Calculated properties

| Compound | Space group | System | Functional | Result | experimental value |
|---|---|---|---|---|---|
| defect chalcopyrite Al₂HgSe₄ | I4̄ | - | DFT-LDA | volume 24.4 Å³/atom | volume 24.99 Å³/atom (diffraction) |
| ordered ZnS₀.₅Se₀.₅ | P3m1 | +1.6% equibiaxial strain in (0001), other strain components zero | DFT (PBEsol) | mean NN distance 2.371 angstrom; distance from selenium to the closest atom in its first coordination shell 2.434 angstrom; maximum distance from Se to its first-shell neighbors 2.462 angstrom | - |
| fcc Ca | Fm3̄m | - | DFT (PBE) | volume 42.3 Å³/atom | volume 43.93 Å³/atom (298 K, diffraction) |
| AgAu | P3m1 | - | PW91 | density of states N(E) averaged over approximately EF ± 0.2 eV 0.272 states/eV per atom | - |
| ordered AlAs₀.₅P₀.₅ | P4̄m2 | 1/1 SL | DFT-LDA | volume 21.1 Å³/atom | - |
| B6O | R-3m | -2% biaxial strain in the (0001) plane | HSE06@PBE | calculated Eg^dir 2.922 eV | - |
| AlGa₂Sb₃ | P3m1 | - | DFT (PBEsol) | Debye temperature ΘD from the average sound velocity 263.3 K | - |
| C | Fd-3m | at 12 GPa | non-SCC DFTB (tight binding) | calculated Eg^dir 7.950 eV | C (diamond, Fd-3m) at ambient pressure: smallest direct gap 7.3 eV (Γ25'v to Γ15c) |